Computed values

1. Cd₂MgO₆Zn₃ in P3m1: GGA-PBE (remark: doubtful: the gap is so narrow that the bands may be crossed or inverted) calculated smallest direct gap 0.141 eV
2. STeTi, two-dimensional crystal, in-plane εxx = εyy = +2%: r²SCAN (remark: without LO-TO splitting) highest zone-center phonon frequency 338 cm⁻¹
3. NaAgHgTe2 in P-4m2: GGA-PBEsol lowest optical phonon at the zone centre (negative if imaginary) 32.07 cm⁻¹
4. alpha-MnTe in P63/mmc, -3% biaxial strain in the (0001) plane: LDA mean Fermi velocity 3.339 10⁵ m/s, largest spin moment on one atom 3.979 μB [lab value: unstrained MnTe (NiAs type, P63/mmc): ordered moment 5 μB (for Mn)]
5. silicon carbide in F-43m, keeping the GeC lattice: LDA bulk modulus 135 GPa [lab value: unstrained SiC (β (cubic), F-43m): bulk modulus 224 GPa]
6. Ti3Ni3Ga2B in Amm2, +2% biaxial strain in the (001) plane: GGA-PBEsol density of states within about 0.2 eV of the Fermi level 0.804 states/eV per atom, energy relative to the unstrained cell 5.976 meV/atom, mean in-plane stress, positive in tension 3.791 GPa
7. cubic perovskite BaRuO3 in Pm-3m: r²SCAN volume 13.0 Å³ per atom [lab value: BaRuO3 (R-3m): volume 13.78 Å³/atom (diffraction)]
8. Sc2Ni2SnTe in R3m: GGA-PBE (remark: doubtful: the gap is so narrow that the bands may be inverted) hole mass (harmonic mean over directions) 0.423 m_e
9. Na3SbS4 in I-43m: r²SCAN formation energy -0.95 eV per atom
10. Ca2NH in P-3m1, -2% uniaxial strain along [0001]: GGA-PBEsol (remark: without LO-TO splitting) highest zone-center phonon frequency 793 cm⁻¹
11. Ta5MoC6 in C2/m: GGA-PBE calculated band gap 0.00 eV
12. potassium tungstate in Fd-3m: HSE06@PBE calculated band gap 6.36 eV
13. wurtzite indium nitride, P = 3 GPa: GFN1-xTB (tight binding) volume 16.8 Å³ per atom [lab value: InN (P63mc) at ambient pressure: volume 15.39 Å³/atom (diffraction)]
14. AlCuO₆Ti₂ in R3, (0001)-plane biaxial strain: -0.75%: GGA-PBEsol volume 9.6 Å³ per atom
15. Cu₂P₂Zr in P-3m1, (0001)-plane biaxial strain: -0.8%: GGA-PBEsol lattice constant a 3.751 Å, lattice constant c 6.133 Å, density 6.228 g/cm³, mean distance to the nearest neighbour 2.346 Å, shortest distance from Zr to its first shell of neighbours 2.658 Å, longest distance from Zr to its first shell of neighbours 2.658 Å
16. Zr2CSi in Pmmn: GGA-PBE density 5.678 g/cm³, mean distance to the nearest neighbour 2.379 Å, lattice constant a 3.309 Å, lattice constant b 5.161 Å, lattice constant c 7.622 Å, mean distance from the Zr site to its 2 nearest neighbours 2.303 Å
17. AsBCa₃O₃ in P6₃/mmc: MACE-MPA-0 (machine-learned potential) elastic constant C44 28.96 GPa
18. fcc nickel: LDA net magnetic moment 0.60 μB per atom [lab value: saturation moment per atom 0.604 μB (fcc)]
19. ordered InP₀.₄As₀.₄Sb₀.₂ in R3m: MACE-MPA-0+D3(BJ) (machine-learned potential) volume 28.6 Å³ per atom
20. HgI in Fm-3m: r²SCAN+D3(BJ) density of states within about 0.2 eV of the Fermi level 0.586 states/eV per atom, mean Fermi velocity 6.814 10⁵ m/s, energy relative to the I4/mmm structure 206.1 meV/atom
21. F₆TiTl₃ in Fm-3m: LDA net magnetic moment 0.07 μB per atom
22. cubic rubidium zinc fluoride: PBE+U calculated smallest direct gap 5.439 eV
23. B₅In₃N₈ in P3m1: PBE+D3(BJ) density 4.628 g/cm³, mean distance to the nearest neighbour 1.810 Å, lattice constant a 2.649 Å, lattice constant c 30.15 Å, mean distance from the In site to its first shell of neighbours 2.292 Å
24. CoIrRu in P3m1, P = 12 GPa: GGA-PBE net magnetic moment 0.00 μB per atom
25. ordered W₀.₇₅Mo₀.₂₅Te₂ in Pm, +1.5% [001] uniaxial strain: LDA+SOC calculated band gap 0.00 eV
26. ordered Hf₀.₅Zr₀.₅GeO₄ in I-4: MACE-MPA-0+D3(BJ) (machine-learned potential) lowest optical phonon at the zone centre (negative if imaginary) 147.5 cm⁻¹
27. Al2SeS in Pmn21, +0.8% uniaxial strain along [100]: PET-OMat-S (machine-learned potential) volume 25.4 Å³ per atom
28. C₂NbSi in P3m1: GGA-PBE volume 12.3 Å³ per atom
29. NbSe₄W, two-dimensional crystal: r²SCAN density of states within about 0.2 eV of the Fermi level 0.469 states/eV per atom
30. SiO2 in C2: GGA-PBE shortest distance from Si to another atom 1.617 Å
31. SnGe in F-43m: GFN1-xTB (tight binding) volume 28.3 Å³ per atom
32. CuPt-ordered Ga₀.₅Al₀.₅As: GGA-PBE calculated band gap 0.88 eV